Q: What does DFT (r2SCAN) give for Sn₂Co₄LuLa₃ (Amm2) (remark: doubtful: it relaxed to a cell whose proportions differ from the given one's by over 8%)?
A: The net magnetic moment is 0.38 μB per atom.

Q: What does rVV10 give for C4H15B11Br6Ge (P-1)?
A: The volume is 13.1 Å³ per atom.

Task: estimate the PET-OMat-S (machine-learned potential) result for ZnAu₃V₂ (P4/mmm) (remark: not the ground state; without LO-TO splitting).
Answer: highest zone-center phonon frequency 226 cm⁻¹

Task: estimate the MACE-MPA-0 (machine-learned potential) result for NbN (Fm3̄m).
Answer: longitudinal speed of sound in a polycrystal 7.220 km/s, transverse speed of sound in a polycrystal 2.813 km/s and elastic Debye temperature 426.6 K
Measurements on it find a Debye temperature of 363 K (calorimetric, heat capacity). Measurements on NbN (hexagonal epsilon-NbN, P63/mmc) find a longitudinal speed of sound of 8.77 km/s (ceramic, 300 K, ultrasonic interferometry) and a transverse speed of sound of 4.91 km/s (ceramic, 300 K, ultrasonic interferometry).